tetragonal Au4Ag in I4/mmm, V_Au^{0} (next to 12 Au), 25 atoms per supercell | HSE | density of states within about 0.4 eV of the Fermi level: 0.223 states/eV per atom
orthorhombic MgTeMoO6 in P21212 | r2SCAN+rVV10 | lattice constant a: 5.018 Å | lattice constant b: 5.248 Å | lattice constant c: 8.791 Å | density: 4.933 g/cm³ | mean distance to the nearest neighbour: 1.844 Å | mean distance from Mg to its 6 nearest neighbours: 2.116 Å [observed: a = 5.038, b = 5.269, c = 8.899 Å (296 K, diffraction, on the paper's own axes)]
Sc2ZrS3 in P63/mmc | AM05 | density of states within about 0.4 eV of the Fermi level: 0.477 states/eV per atom
monoclinic Sb6S2Se2Te5 in C2/m, free-standing 2D crystal, number of layers: 1 | LDA (remark: doubtful: it includes the strain energy of another functional's geometry) | formation energy: -0.14 eV per atom
rhombohedral Rb3PoH in R-3m, I_Po, sublattice concentration 1/7 | LDA | calculated widest gap near the Fermi level: 1.858 eV | calculated gap between filled and empty levels: 0.000 eV
orthorhombic Cs2MgSn in Cmcm | BEEF-vdW | volume: 50.8 Å³ per atom
rhombohedral MgB in R-3m, (11-20) facet, film thickness 6.2 Å | r²SCAN (remark: doubtful) | density of states within about 0.2 eV of the Fermi level: 0.310 states/eV per atom
tetragonal Ta5Pd in P4/mmm | r²SCAN | lattice constant a: 3.298 Å | lattice constant c: 9.658 Å
trigonal InAlAsSb in P3m1, (11-20) facet, film thickness 6.5 Å | HLE16 | ionization potential: 6.12 eV
tetragonal Fe8Al7Pt in I4/mmm, two solute atoms near each other | MACE-MPA-0 (machine-learned potential) (remark: doubtful: the cells may differ in a second way, such as a distortion that only some of them made, so their differences needn't come from the stated change) | interaction energy of the pair (negative for attraction): -0.784 eV
alpha-ZrNCl in Pmmn, sheet, 1 layer | rVV10 | ionization potential: 6.62 eV
rhombohedral Zr2IrCo3 in R-3m | GGA-PBEsol | density of states within about 0.4 eV of the Fermi level: 1.215 states/eV per atom
trigonal Sc6PtTe2 in P31m, Sc_i^{0}, 27-atom host supercell, chemical potentials taken from the elemental phases | PET-OMat-S (machine-learned potential) | formation energy: 3.42 eV
monoclinic Ga5P2As2Sb in C2, (100) facet, film thickness 8.9 Å | GGA-PBEsol | calculated smallest direct gap: 0.951 eV
monoclinic GeSi13C2 in Cm, V_Si^{0} (site 4 of 10), 32 atoms per supercell | SG4 (remark: doubtful: a label or description may not fit the structure that was computed) | density of states within about 0.4 eV of the Fermi level: 0.164 states/eV per atom
cubic NaAg3ZrSe4 in P-43m, Sr_Na, sublattice concentration 1/4 | r²SCAN | substitution energy: -0.30 eV